{"compound": "MoRh", "space_group": "P4/mmm", "method": "optB88-vdW", "volume [Å³ per atom]": 14.7}
{"compound": "NiAuO2", "space_group": "#194", "method": "HSE06 hybrid DFT", "volume [Å³ per atom]": 11.5}
{"compound": "W3Te4", "space_group": "#176", "method": "r2SCAN+SOC", "volume [Å³ per atom]": 24.5}
{"compound": "MgBePb2P4", "space_group": "I-4", "method": "r2SCAN meta-GGA", "volume [Å³ per atom]": 23.5}
{"compound": "InNi2Y2", "space_group": "#71", "method": "PET-OMat-S (machine-learned potential)", "volume [Å³ per atom]": 20.2}
{"compound": "aluminium oxide", "space_group": "#60", "method": "rigid-ion Morse (force field)", "volume [Å³ per atom]": 8.2, "measured": "Al2O3 (R-3c): volume 8.50 Å³/atom (diffraction)"}
{"compound": "PtCoSi4", "space_group": "#123", "method": "DFT-LDA", "volume [Å³ per atom]": 13.9}
{"compound": "tiemannite (mercury(II) selenide)", "system": "-1.5% uniaxial deformation along [111]", "method": "PBEsol+D3(BJ)", "volume [Å³ per atom]": 28.0, "measured": "unstrained HgSe (F-43m): volume 27.98 Å³/atom (diffraction)"}
{"compound": "RuMoCN", "space_group": "Amm2", "method": "DFT (PBEsol)", "volume [Å³ per atom]": 9.9}
{"compound": "ZnAuMo", "space_group": "#99", "method": "HISS+SOC", "volume [Å³ per atom]": 15.4}
{"compound": "CaMgPd2Ge2", "space_group": "P-3m1", "method": "r2SCAN meta-GGA", "volume [Å³ per atom]": 18.9}
{"compound": "PbSnCu4Se6", "space_group": "#8", "method": "PET-OMat-S (machine-learned potential)", "volume [Å³ per atom]": 24.5}
{"compound": "B3N2As", "space_group": "#21", "method": "GFN1-xTB (tight binding)", "volume [Å³ per atom]": 8.3}
{"compound": "strontium thioaluminate", "space_group": "#97", "system": "biaxial ε∥ = +1.6%, (110) plane", "method": "HSE06 hybrid DFT", "volume [Å³ per atom]": 24.2}
{"compound": "Sn2Si2CGe3", "space_group": "#38", "system": "-1.5% uniaxial deformation along [001]", "method": "DFT (PBEsol)", "volume [Å³ per atom]": 21.2}
{"compound": "D022 niobium trialuminide", "system": "-1% uniaxial deformation along [100]", "method": "MS-B86bl", "volume [Å³ per atom]": 15.9}
{"compound": "ScLuN2", "space_group": "#65", "method": "PET-OMAD-S (machine-learned potential)", "volume [Å³ per atom]": 11.9}
{"compound": "LaCuS2", "space_group": "Pmma", "method": "r2SCAN meta-GGA", "volume [Å³ per atom]": 24.8, "measured": "LaCuS2 (P21/c): volume 20.86 Å³/atom (diffraction)"}
{"compound": "Zn2Mg2STe3", "space_group": "#25", "system": "+1% uniaxial deformation along [100]", "method": "PBEsol+U", "volume [Å³ per atom]": 27.6}
{"compound": "Au3Al", "space_group": "#221", "method": "HSE06 hybrid DFT", "volume [Å³ per atom]": 16.8}
{"compound": "TaIrGa5", "space_group": "P4/mmm", "method": "HSE06 hybrid DFT", "volume [Å³ per atom]": 16.4}
{"compound": "Ca3NF3", "space_group": "#11", "method": "r2SCAN meta-GGA", "volume [Å³ per atom]": 15.1}
{"compound": "Zn3CdSe3Te", "space_group": "#8", "method": "r2SCAN meta-GGA", "volume [Å³ per atom]": 25.6}
{"compound": "AgScSi", "space_group": "#187", "method": "AM05", "volume [Å³ per atom]": 17.0}